Computed values

Within PBE+D3(BJ), trigonal ordered Hf₀.₅Zr₀.₅SSe (P3̄m1) (-1% biaxial strain in the (0001) plane) (remark: without LO-TO splitting) is found to have a highest-frequency Γ mode without LO–TO splitting of 321 cm^-1.
Within PBE, Li6BSi2 (P-62m) is found to have a density ρ of 1.516 g/cm^3, a mean distance to the closest neighbouring atom of 2.472 Å, a lattice constant a of 7.349 Å, a c of 2.544 Å and an average first-shell bond length around the Li site of 2.617 Å.
hexagonal Hf₃Co₃Ge₂Si (P6̄2m) was studied in PW91 (remark: doubtful), where its net magnetization equals 0.1 μB per atom.
monoclinic Sc₂ZnSiO₆ (P2₁/c) was studied in rigid-ion Morse (force field) (remark: without LO-TO splitting), where its highest-frequency Γ mode without LO–TO splitting equals 853 cm^-1.
In6N5P (P3m1) was studied in PBEsol, where its c44 equals 34.31 GPa.
trigonal CoRu (P3m1) was studied in r²SCAN+rVV10 (remark: doubtful: it includes the strain energy of another functional's geometry), where its formation energy from the elements equals 0.2 eV/atom.
orthorhombic ordered Mg₀.₇₅Hg₀.₂₅O (Cmmm) (-2.25% biaxial strain in the (100) plane) was studied in PBE, where its elastic strain energy equals 9.223 meV/atom and its half-trace of the in-plane stress tensor (compression negative) equals -5.814 GPa.
Within PBEsol, rhombohedral GaB₆P₇ (R3m) (remark: without LO-TO splitting) is found to have a highest-frequency Γ mode without LO–TO splitting of 793 cm^-1.
Within LDA, trigonal ordered CuS₀.₅Se₀.₅ (P3m1) (-0.5% uniaxial strain along [11-20]) is found to have a DOS within ~0.4 eV of EF of 0.329 states/eV per atom.
BaSb2O6 (P-31m) was studied in GW (G₀W₀@PBE), where its calculated bandgap energy equals 4.7 eV.
hexagonal HfSiC₂ (P6₃mc) was studied in PBEsol (remark: doubtful), where its c equals 10.71 Å.
trigonal ordered Cd₀.₅Zn₀.₅S₀.₅Se₀.₅ (P3m1) (on the lattice of HgZnSSe) was studied in HSE06@PBE, where its calculated direct gap Eg,dir equals 2.154 eV. In experiments on Cd0.5Zn0.5S0.5Se0.5 (wurtzite, P63mc), the band gap is 2.43 eV (film, 300 K, optical transmission).